DFT results

| Crystal | Space group | Case | Method | Remark | Result | experiment |
|---|---|---|---|---|---|---|
| TaV3Te8 | #187 | neutral vanadium self-interstitial, 36-atom simulation cell | r2SCAN+D3(BJ) | - | DOS within ~0.4 eV of EF 0.489 states/eV per atom; spin polarization around the Fermi energy 55.65 %; net magnetic moment of the simulation cell (spin only) 16.41 Bohr magnetons; maximum atom-resolved spin moment 2.372 Bohr magnetons | - |
| Sn2HgBi2 | P-1 | (001) surface, 11.5 Å film | DFT (PBEsol) | - | average distance from each atom to its closest neighbor 3.005 Å; height difference between the highest and lowest nuclei in the film 10.18 Å; shortest interatomic contact 2.936 Å | - |
| Pt2CuAl | #123 | Ge replacing Pt, substitution level 1/16 | DFT-LDA | - | DOS within ~0.4 eV of EF 0.281 states/eV per atom | - |
| CoTeI | #12 | two-dimensional structure, thickness of 3 layers | DFT-LDA | - | calculated Eg (direct) 0.379 eV | - |
| LaRhAsF | #129 | (1 0 1) slab, thickness t = 3.6 Å | DFT (PBEsol) | - | surface energy 0.95 J m-2 | - |
| cadmium oxide | - | (110)-oriented slab, slab thickness of about 11 Å | DFT-LDA | - | calculated band gap 0.00 eV | - |
| Ti6N5 | #12 | (1 1 0) slab, thickness t = 8.5 Å | r2SCAN meta-GGA | - | work function Φ 3.25 eV | - |
| Ba3PtO4 | #139 | neutral Pt vacancy, 32-atom simulation cell | DFT-LDA | - | calculated maximum bandgap in the neighbourhood of the Fermi energy 2.034 eV; calculated energy of the lowest unoccupied state relative to the highest occupied state 0.000 eV | - |
| FeIrGa | #189 | (10-10) slab, thickness t = 10.3 Å | HSE06 hybrid DFT | - | DOS within ~0.2 eV of EF 0.274 states/eV per atom; spin polarization around the Fermi energy -7.71 %; maximum atom-resolved spin moment 3.539 Bohr magnetons | - |
| ScRhGaAl4 | #123 | neutral Al vacancy, 28-atom supercell, referenced to the pure elements | r2SCAN+SOC | - | ΔEf 1.85 eV | - |
| Ba8AuIn2 | #12 | - | DFT (PBEsol) | without LO-TO splitting | highest-frequency Γ mode without LO–TO splitting 96 cm-1 | - |
| La2Ni2GeAs | #187 | neutral antisite Ge on the As sublattice, 24-atom simulation cell | DFT (PBEsol) | - | DOS within ~0.4 eV of EF 0.778 states/eV per atom | - |
| Cd2HgTe3 | #115 | neutral Te vacancy (site 2 of 3), 24-atom simulation cell | r2SCAN meta-GGA | - | avg. 1NN radial relaxation around the defect (+ outward, − inward) -0.195 Å; maximum atomic displacement in the host lattice 2.075 Å | - |
| Zr5TiIr2 | P-4m2 | - | PBEsol+DMFT | - | largest long-lived d-shell local moment in the paramagnetic state 0.255 Bohr magnetons; largest unscreened (instantaneous) d-shell local moment 1.621 Bohr magnetons; m*/m_band 1.052 | - |
| MgYPt2Si2 | #164 | (11-20) slab, thickness t = 10.5 Å | r2SCAN meta-GGA | - | DOS within ~0.2 eV of EF 0.487 states/eV per atom | - |
| MnRh2S4 | #141 | Pt replacing Rh, substitution level 1/8 | r2SCAN meta-GGA | doubtful | net magnetic moment of the simulation cell (spin only) 0.223 Bohr magnetons; maximum atom-resolved spin moment 4.177 Bohr magnetons | - |
| AuSnSbTe3 | #11 | Bi replacing Te (next to 3 Au, 1 Sb and 2 Sn), substitution level 1/12 | DFT (PBEsol) | - | a-axis lattice constant 8.339 Å; lattice parameter b 4.235 Å; cell parameter along the c axis 9.995 Å; average bond length at the dopant site (6 nearest neighbors) 3.111 Å; change in average atomic volume 0.103 % | - |
| Rb2KCoH6 | #225 | (1 1 0) slab, thickness t = 11.7 Å | HISS | - | calculated Eg (direct) 3.868 eV | - |
| BaRu2As2 | - | (101)-oriented slab, approximately 8 Å thick, indexed in the ordered unit cell, with Bi on the outermost As sites | r2SCAN meta-GGA | - | work function Φ 4.18 eV | - |
| NaLa2TaO6 | #146 | N replacing O (site 1 of 2), substitution level 1/24 | DFT (PBEsol) | - | a-axis lattice constant 5.835 Å; cell parameter along the c axis 14.36 Å; mean shortest interatomic distance from the doping site 2.074 Å; change in average atomic volume 0.389 % | - |
| Ti3AuC | #221 | neutral C vacancy, 40-atom simulation cell | r2SCAN meta-GGA | - | DOS within ~0.4 eV of EF 0.681 states/eV per atom | - |
| Hf2ZrPd4Si4 | #71 | - | r2SCAN meta-GGA | - | a-axis lattice constant 3.967 Å; lattice parameter b 6.779 Å; cell parameter along the c axis 13.04 Å; ρ_calc 9.341 g cm⁻³; average distance from each atom to its closest neighbor 2.524 Å; shortest interatomic contact 2.392 Å | - |
| Mg2Hf2Ti | #139 | - | DFT-LDA | doubtful: it includes the strain energy of another functional's geometry | formation energy per atom 0.04 eV per atom | - |
| MoAl5 | P6322 | - | r2SCAN meta-GGA | - | a-axis lattice constant 4.871 Å; cell parameter along the c axis 8.836 Å | a = 4.912, c = 8.86 Å (diffraction) |
| MoWTe4 | #31 | - | HSE06+D3(BJ) | - | calculated band gap 0.00 eV | - |
| barium metaniobate | #12 | - | DFT (PBEsol) | - | formation energy per atom -2.90 eV per atom | - |
| KCuTe | - | (11-20)-oriented slab, approximately 11 Å thick, indexed in the ordered unit cell, with Rb on the outermost K sites | DFT (PBEsol) | - | average distance from each atom to its closest neighbor 2.762 Å; out-of-plane distance between the outermost atoms 9.349 Å; distance from a substituted site to the nearest host atom in the film 3.567 Å | - |
| MgGaAlO4 | #12 | neutral O vacancy (next to 1 Al, 1 Ga and 2 Mg), 42-atom supercell, referenced to the pure elements | DFT (PBEsol) | - | ΔEf 5.61 eV | - |
| ZrTi2Al5 | #12 | neutral Zr vacancy, 32-atom simulation cell | DFT (PBEsol) | doubtful: it relaxed to a cell whose proportions differ from the given one's by over 8% | DOS within ~0.4 eV of EF 0.559 states/eV per atom | - |
| Sc6BiSb2Se3 | #12 | - | r2SCAN meta-GGA | - | vt (polycrystal) 2.827 km/s; Debye temperature from elastic wave velocities 328.0 K | - |
| niobium monoxide | #221 | S replacing O, substitution level 1/12 | SevenNet-l3i5 (machine-learned potential) | - | substitution energy 3.44 eV | - |
| zinc aluminate spinel | - | Ir replacing Zn, substitution level 1/8 | DD-PBE0 | - | calculated maximum bandgap in the neighbourhood of the Fermi energy 4.995 eV; calculated energy of the lowest unoccupied state relative to the highest occupied state 4.995 eV; net magnetic moment of the simulation cell (spin only) 3 Bohr magnetons; maximum atom-resolved spin moment 2.287 Bohr magnetons | - |